Calculated properties

Formula  Symmetry  Case  observed  Method  Remark  Result
C4H5N3O2  P1, triclinic  under 4 GPa  -  r²SCAN+D3(BJ)  doubtful  electron effective mass 2.41 m₀
Y2CoNi  P4/mmm, tetragonal  -  -  GGA-PBEsol  -  net magnetization 0.11 μB per atom
In4N2AsSb  Pmm2, orthorhombic  -  -  GGA-PBEsol  -  B0 76 GPa
Pb5SnSe6  P-3m1, trigonal  +1% [0001] uniaxial strain  -  PET-OMAD-S (machine-learned potential)  -  volume 28.1 A^3/atom
Pb6ZnSTe6  R3m, rhombohedral  -  -  PET-OMAD-S (machine-learned potential)  without LO-TO splitting  highest-frequency Γ mode without LO–TO splitting 180 cm-1
HfTi2Cr2N5  R3m, rhombohedral  -  -  HSE06 hybrid DFT  -  volume 9.7 A^3/atom
LiGaSnSe4  Ama2, orthorhombic  -  -  r2SCAN meta-GGA  -  hole effective mass mh* harmonically averaged over directions 0.791 m₀; energy relative to the ordered I-4 structure 69.90 meV/atom
Mn2FeCoP4  I-4  -  -  GGA-PBEsol  -  volume 15.3 A^3/atom
Mg3SSe2  P3m1, trigonal  -  -  TPSS  -  electron effective mass 0.23 m₀
Mg4Mo3WN8  Imm2, orthorhombic  -  -  GGA-PBEsol  -  computed band gap 0.67 eV
InGaS3  Cmc21, orthorhombic  -0.5% [001] uniaxial strain  unstrained InGaS3 (P61): band gap = 2.73 eV (imaging spectroscopic ellipsometry)  HSE06+D3(BJ)  -  computed lowest direct bandgap 3.003 eV
Ti3CrC4  R-3m, rhombohedral  -  -  GGA-PBEsol  -  volume 9.4 A^3/atom